Simulation summary

Calculations on ordered MgGe$_{0.5}$Si$_{0.5}$As$_2$ (I-4) with r²SCAN+rVV10 yield a r2SCAN-BTE phonon thermal conductivity at room temperature, maximised over all directions of 16.49 W m⁻¹ K⁻¹ and a relative increase in κ$_{ph}$ at room temperature with all elements monoisotopic (r²SCAN including dispersion forces) of 1.66 %. Calculations on Bi$_2$La$_4$O$_9$ (P1) with DFT-r2SCAN yield a r2SCAN-BTE phonon thermal conductivity at room temperature, maximised over all directions of 1.59 W m⁻¹ K⁻¹. Calculations on Be$_4$CdTe$_5$ (I-4m2) with r²SCAN+rVV10 yield a r2SCAN-BTE phonon thermal conductivity at room temperature, maximised over all directions of 13.61 W m⁻¹ K⁻¹. With DFT-r2SCAN, we obtain for CuNa$_3$O$_2$ (P4$_2$/mnm) a r2SCAN-BTE phonon thermal conductivity at room temperature, maximised over all directions of 3.20 W m⁻¹ K⁻¹. With r²SCAN+rVV10, we obtain for Er$_3$GaS$_6$ (Cmc2$_1$) a r2SCAN-BTE phonon thermal conductivity at room temperature, maximised over all directions of 4.30 W m⁻¹ K⁻¹. With DFT-r2SCAN, we obtain for AgGaTe$_3$Zn (I-42d) (temperature: 300) a r2SCAN-BTE phonon thermal conductivity at room temperature, maximised over all directions of 2.84 W m⁻¹ K⁻¹, a Tr(κ$_L$)/3 of the isotopically pure material at room temperature (BTE, r2SCAN functional) of 2.67 W m⁻¹ K⁻¹, a Γ$_{4ph}$/Γ$_{total}$ of heat-carrying phonons at room temperature (r2SCAN, BTE) of 18.2 %, a phonon mean free path at which the normalized cumulative κ$_L$ reaches 0.5 (BTE with r2SCAN, T = 300 K) of 132.4 nm, a r2SCAN-BTE κ$_l$ ∥ a at room temperature of 2.84 W m⁻¹ K⁻¹ and a r2SCAN lattice thermal conductivity κ$_L$ in the b direction at room temperature from the phonon Boltzmann equation of 2.84 W m⁻¹ K⁻¹. With DFT-r2SCAN, we obtain for Ca2HgCdSe4 (I-42m) (temperature: 300) a r2SCAN-BTE phonon thermal conductivity at room temperature, maximised over all directions of 1.24 W m⁻¹ K⁻¹, a Tr(κ$_L$)/3 of the isotopically pure material at room temperature (BTE, r2SCAN functional) of 1.06 W m⁻¹ K⁻¹, a Γ$_{4ph}$/Γ$_{total}$ of heat-carrying phonons at room temperature (r2SCAN, BTE) of 25.0 %, a phonon mean free path at which the normalized cumulative κ$_L$ reaches 0.5 (BTE with r2SCAN, T = 300 K) of 9.1 nm, a r2SCAN-BTE κ$_l$ ∥ a at room temperature of 1.24 W m⁻¹ K⁻¹ and a r2SCAN lattice thermal conductivity κ$_L$ in the b direction at room temperature from the phonon Boltzmann equation of 1.24 W m⁻¹ K⁻¹. Calculations on Ga$_2$O$_7$Si$_2$ (P2$_1$/c) with DFT-r2SCAN yield a r2SCAN-BTE phonon thermal conductivity at room temperature, maximised over all directions of 11.54 W m⁻¹ K⁻¹. Calculations on AgInTe$_4$Zn$_2$ (I-4) (temperature: 300) with r²SCAN+rVV10 yield a r2SCAN-BTE phonon thermal conductivity at room temperature, maximised over all directions of 3.92 W m⁻¹ K⁻¹, a Tr(κ$_L$)/3 of the isotopically pure material at room temperature (BTE, r2SCAN functional) of 3.82 W m⁻¹ K⁻¹, a Γ$_{4ph}$/Γ$_{total}$ of heat-carrying phonons at room temperature (r2SCAN, BTE) of 22.6 %, a phonon mean free path at which the normalized cumulative κ$_L$ reaches 0.5 (BTE with r2SCAN, T = 300 K) of 142.1 nm, a r2SCAN-BTE κ$_l$ ∥ a at room temperature of 3.92 W m⁻¹ K⁻¹ and a r2SCAN lattice thermal conductivity κ$_L$ in the b direction at room temperature from the phonon Boltzmann equation of 3.92 W m⁻¹ K⁻¹. Calculations on chalcopyrite CuGaS$_2$ (temperature: 300) with r²SCAN+rVV10 yield a r2SCAN-BTE phonon thermal conductivity at room temperature, maximised over all directions of 13.45 W m⁻¹ K⁻¹, a Tr(κ$_L$)/3 of the isotopically pure material at room temperature (BTE, r2SCAN functional) of 12.61 W m⁻¹ K⁻¹, a Γ$_{4ph}$/Γ$_{total}$ of heat-carrying phonons at room temperature (r2SCAN, BTE) of 14.4 %, a phonon mean free path at which the normalized cumulative κ$_L$ reaches 0.5 (BTE with r2SCAN, T = 300 K) of 227.2 nm, a r2SCAN-BTE κ$_l$ ∥ a at room temperature of 12.04 W m⁻¹ K⁻¹ and a r2SCAN lattice thermal conductivity κ$_L$ in the b direction at room temperature from the phonon Boltzmann equation of 12.04 W m⁻¹ K⁻¹. In experiments on CuGaS2 (I-42d), the thermal conductivity is 9.3 W/(m K) (295 K). With r²SCAN+rVV10, we obtain for BaSn3S4 (Pm) a r2SCAN-BTE phonon thermal conductivity at room temperature, maximised over all directions of 1.57 W m⁻¹ K⁻¹. With DFT-r2SCAN, we obtain for LaB3O6 (C2/c) a r2SCAN-BTE phonon thermal conductivity at room temperature, maximised over all directions of 10.23 W m⁻¹ K⁻¹. Calculations on ordered CaSe$_{0.25}$S$_{0.75}$ (Pm-3m) with DFT-r2SCAN yield a r2SCAN-BTE phonon thermal conductivity at room temperature, maximised over all directions of 14.45 W m⁻¹ K⁻¹. Calculations on Mg$_3$O$_7$Ti$_2$ (Cmc2$_1$) with DFT-r2SCAN yield a r2SCAN-BTE phonon thermal conductivity at room temperature, maximised over all directions of 4.07 W m⁻¹ K⁻¹. With DFT-r2SCAN, we obtain for Cr$_2$MnNiO$_{12}$Y$_4$ (P-1) (temperature: 300) (remark: without scattering by spins) a r2SCAN-BTE phonon thermal conductivity at room temperature, maximised over all directions of 8.68 W m⁻¹ K⁻¹, a Tr(κ$_L$)/3 of the isotopically pure material at room temperature (BTE, r2SCAN functional) of 8.26 W m⁻¹ K⁻¹, a r2SCAN-BTE κ$_l$ ∥ a at room temperature of 8.30 W m⁻¹ K⁻¹, a r2SCAN lattice thermal conductivity κ$_L$ in the b direction at room temperature from the phonon Boltzmann equation of 7.93 W m⁻¹ K⁻¹ and a κ$_{ph}$ ∥ c (300 K, BTE, r2SCAN) of 8.50 W m⁻¹ K⁻¹. Calculations on As$_2$BeGe (I-42d) with r²SCAN+rVV10 yield a r2SCAN-BTE phonon thermal conductivity at room temperature, maximised over all directions of 47.66 W m⁻¹ K⁻¹ and a relative increase in κ$_{ph}$ at room temperature with all elements monoisotopic (r²SCAN including dispersion forces) of 5.63 %. Calculations on NdHfSbO6 (P312) with DFT-r2SCAN yield a r2SCAN-BTE phonon thermal conductivity at room temperature, maximised over all directions of 7.65 W m⁻¹ K⁻¹. Calculations on BeCdSn<sub>2</sub>P<sub>4</sub> (I-4) with DFT-r2SCAN yield a r2SCAN-BTE phonon thermal conductivity at room temperature, maximised over all directions of 18.53 W m⁻¹ K⁻¹ and a r2SCAN isotope effect P = (κ$_{pure}$ − κ$_{nat}$)/κ$_{nat}$ on the lattice thermal conductivity at room temperature of 7.5 %. Calculations on Cd4TeS3 (R3m) with r²SCAN+rVV10 yield a r2SCAN-BTE phonon thermal conductivity at room temperature, maximised over all directions of 4.26 W m⁻¹ K⁻¹. Calculations on La$_2$MgO$_{12}$Sr$_2$Zr$_3$ (P1) with DFT-r2SCAN yield a r2SCAN-BTE phonon thermal conductivity at room temperature, maximised over all directions of 3.24 W m⁻¹ K⁻¹. Calculations on In$_2$SSe$_2$ (I4$_1$md) with DFT-r2SCAN yield a r2SCAN-BTE phonon thermal conductivity at room temperature, maximised over all directions of 1.40 W m⁻¹ K⁻¹. Calculations on delafossite AgLuO$_2$ with DFT-r2SCAN yield a r2SCAN-BTE phonon thermal conductivity at room temperature, maximised over all directions of 14.96 W m⁻¹ K⁻¹ and a bulk-normalised phonon thermal conductivity κ$_{ph}$/κ$_{ph}$,bulk at grain size d = 50 nm and T = 300 K (r2SCAN) of 48.2 %. With DFT-r2SCAN, we obtain for O$_4$PbZr (P2/c) (temperature: 300, grain: 20) a r2SCAN-BTE phonon thermal conductivity at room temperature, maximised over all directions of 10.23 W m⁻¹ K⁻¹, a Tr(κ$_L$)/3 of the isotopically pure material at room temperature (BTE, r2SCAN functional) of 8.86 W m⁻¹ K⁻¹, a Γ$_{4ph}$/Γ$_{total}$ of heat-carrying phonons at room temperature (r2SCAN, BTE) of 3.4 %, a phonon mean free path at which the normalized cumulative κ$_L$ reaches 0.5 (BTE with r2SCAN, T = 300 K) of 47.8 nm, a r2SCAN-BTE κ$_l$ ∥ a at room temperature of 9.63 W m⁻¹ K⁻¹ and a r2SCAN lattice thermal conductivity κ$_L$ in the b direction at room temperature from the phonon Boltzmann equation of 6.84 W m⁻¹ K⁻¹. With DFT-r2SCAN, we obtain for Zn4SeS3 (P-43m) a r2SCAN-BTE phonon thermal conductivity at room temperature, maximised over all directions of 21.05 W m⁻¹ K⁻¹.